r2SCAN predicts that cubic O6Pb2ScTa (No. 225) has a volume of 13 Å³ per atom.

r2SCAN+rVV10 gives BaLa2Te4 (No. 122) a volume of 34 Å³ per atom.

r2SCAN gives AlMg14Sb (No. 187) a volume of 22 Å³ per atom.

r2SCAN predicts that Au4Hg9 (No. 217) has a volume of 22 Å³ per atom.

r2SCAN gives GaGeMn (No. 71) a volume of 16 Å³ per atom.

HSE06+D3 gives F48Mo7Te (No. 71) a volume of 18 Å³ per atom.

r2SCAN predicts that LiSc2Te3 (No. 71) has a volume of 26 Å³ per atom.

r2SCAN+rVV10 gives BaSe4Tm2 (No. 62) a volume of 28 Å³ per atom. As measured, BaSe4Tm2 (Pnma) has a volume of 27.75 Å³/atom (110 K, diffraction).

HSE06 gives Bi2Ti2O7 (Fd-3m) a volume of 12 Å³ per atom.

r2SCANh gives GeO48Pt7Sr8Te8 (No. 149) a volume of 14 Å³ per atom.

r2SCAN predicts that Al3Cu6Zn (No. 156) has a volume of 14 Å³ per atom.

HSE06 predicts that CuCrO4 (Cmcm) has a volume of 12 Å³ per atom.

r2SCAN gives Co12Lu2P7 (No. 174) a volume of 12 Å³ per atom.

r2SCAN+D4 predicts that BCNd2 (No. 12) has a volume of 22 Å³ per atom.

HSE06 predicts that γ-Ge3N4 has a volume of 10 Å³ per atom.

r2SCAN+rVV10 gives Bi15O24Y (No. 6) a volume of 16 Å³ per atom.